Simulation summary

According to r2SCAN meta-GGA, the tantalum molybdenum arsenide Ta₄MoAs₄ (I4/m, tetragonal) has an atomic volume of 18.2 Å^3/atom. At the r2SCAN meta-GGA level, the magnesium palladium gallium silicide Mg₃PdGa₃Si₂ (P-62m, hexagonal) shows an atomic volume of 17.1 Å^3/atom. According to r2SCAN meta-GGA, the barium gold arsenide BaAu₃As (I4mm, tetragonal) has an atomic volume of 23.6 Å^3/atom. According to r²SCAN+rVV10, the gallium zirconium iodide Ga₃ZrI₇ (Cm, monoclinic) has an atomic volume of 38.0 Å^3/atom. According to r2SCAN meta-GGA, Zn₃Ga₂Sn intermetallic (C2/m, monoclinic) has an atomic volume of 18.5 Å^3/atom. At the r2SCAN meta-GGA level, AuZn₅Ga₂ intermetallic (Cm, monoclinic) shows an atomic volume of 16.7 Å^3/atom. According to r²SCAN+U+rVV10, the nickel hafnium chloride NiHfCl₆ (P-31c, trigonal) has an atomic volume of 24.0 Å^3/atom. According to r2SCAN meta-GGA, the silver gold germanide Ag₂Au₃Ge (Cmmm, orthorhombic) has an atomic volume of 17.7 Å^3/atom. At the r2SCAN meta-GGA level, La2Ag2Sn3 (Cmcm) shows an atomic volume of 26.4 Å^3/atom. At the r2SCAN meta-GGA level, Ta₃Rh₄In intermetallic (Pmma, orthorhombic) shows an atomic volume of 15.8 Å^3/atom. At the r2SCAN meta-GGA level, Ti5Ga3Al (P63/mcm) shows an atomic volume of 15.9 Å^3/atom. At the r2SCAN meta-GGA level, Na₃AsOS₃ (Cmc2₁, orthorhombic) shows an atomic volume of 21.2 Å^3/atom. According to r2SCAN meta-GGA, Sc2InAl2 (P4/mbm) has an atomic volume of 20.2 Å^3/atom. At the r²SCAN+rVV10 level, C₁₀H₈I₄N₂Pd (P2₁/c, monoclinic) shows an atomic volume of 17.0 Å^3/atom. According to r2SCAN meta-GGA, La₆MgNi₂ intermetallic (Immm, orthorhombic) has an atomic volume of 30.0 Å^3/atom. According to r²SCAN+rVV10, C₁₀H₆Te₂ (P-1, triclinic) has an atomic volume of 12.5 Å^3/atom. In experiments on C10H6Te2 (P-1), the volume is 13.11 Å³/atom (298 K, diffraction). At the r2SCAN meta-GGA level, Ba5Ga5Ge (P-6m2) shows an atomic volume of 30.2 Å^3/atom. At the r2SCAN meta-GGA level, ScPd₄ intermetallic (Imma, orthorhombic) shows an atomic volume of 15.8 Å^3/atom. According to r²SCAN+rVV10, CsInBrCl (R3m, rhombohedral) has an atomic volume of 38.2 Å^3/atom. At the r2SCAN meta-GGA level, InCrSe2 (R-3m) shows an atomic volume of 23.7 Å^3/atom. At the r2SCAN meta-GGA level, Mg3Au2Zn4 (C2/m) shows an atomic volume of 17.6 Å^3/atom. At the r2SCAN meta-GGA level, Ni2Pd2SnSi (P4mm) shows an atomic volume of 14.2 Å^3/atom. According to r²SCAN+U, the manganese tin oxide MnSnO₃ (C2/c, monoclinic) has an atomic volume of 13.2 Å^3/atom. Measurements on MnSnO3 (R-3) find a volume of 12.02 Å³/atom (diffraction). According to r2SCAN meta-GGA, the zirconium vanadium zinc nitride Zr₂VZnN (P4/mmm, tetragonal) has an atomic volume of 15.7 Å^3/atom. At the r²SCAN+rVV10 level, C8H8Cl2O6 (P21/c) shows an atomic volume of 10.3 Å^3/atom. Experimentally, it has a volume of 11.04 Å³/atom (150 K, diffraction). According to r²SCAN+rVV10, Ca₂(O₂)Br₃ (C2/m, monoclinic) has an atomic volume of 23.4 Å^3/atom. According to r2SCAN meta-GGA, LiNd4AuO8 (Cmmm) has an atomic volume of 14.0 Å^3/atom. At the r2SCAN meta-GGA level, the potassium neptunium tin oxide K₂NpSnO₆ (Fm-3m, cubic) shows an atomic volume of 14.1 Å^3/atom. According to r2SCAN meta-GGA, Ag4AuZn4 (I4/mmm) has an atomic volume of 15.8 Å^3/atom. At the r²SCAN+rVV10 level, the barium lanthanum copper selenide BaLaCuSe₃ (Pnma, orthorhombic) shows an atomic volume of 26.2 Å^3/atom. At the r2SCAN meta-GGA level, Y₂Pd₃ZnGa₄ intermetallic (P-4m2, tetragonal) shows an atomic volume of 18.3 Å^3/atom. At the r2SCAN meta-GGA level, LiLaGe (P-62m) shows an atomic volume of 23.9 Å^3/atom.